DFT results

According to MACE-MPA-0 (machine-learned potential), Li2HgSiS3Te (Cm, no. 8) has a V/N of 23.5 Å3/atom.

At the SevenNet-l3i5 (machine-learned potential) level, Sc2HfGa (P4/mmm) shows a V/N of 21.6 Å3/atom.

According to r²SCAN, SiGe4C (P3m1, no. 156) has a V/N of 18.7 Å3/atom.

According to SevenNet-0 (machine-learned potential), In4S2Te3Se (P1, no. 1) has a V/N of 33.9 Å3/atom.

According to r²SCAN, In2AlNSb2 (P3m1) (at 6 GPa) has a V/N of 23.8 Å3/atom.

In experiments on LaCuSi (P63/mmc), the volume is 21.41 Å³/atom (diffraction). According to r²SCAN, LaCuSi (P6_3/mmc, no. 194) has a V/N of 21.5 Å3/atom.

At the MS1 level, Al2GaBAs4 (Pmm2, no. 25) shows a V/N of 20.6 Å3/atom.

At the HSE level, ordered Mg0.75Cd0.25Te (P-43m, no. 215) (-1% uniaxial strain parallel to [111]) shows a V/N of 33.9 Å3/atom.

At the PET-OMAD-S (machine-learned potential) level, In3Al2As3P2 (Cm) shows a V/N of 24.8 Å3/atom.

According to SOGGA, CsRb2LuI6 (R3, no. 146) has a V/N of 50.9 Å3/atom.

At the HSE level, Y2IrCuC (P4/mmm, no. 123) shows a V/N of 18.7 Å3/atom.

Measurements on unstrained WAlO4 (C2/m) find a volume of 9.78 Å³/atom (diffraction). At the MACE-MPA-0 (machine-learned potential) level, WAlO4 (Cmmm, no. 65) (+3.6% equibiaxial strain in (010)) (remark: doubtful: it relaxed to a cell whose proportions differ from the given one's by over 8%) shows a V/N of 11.1 Å3/atom.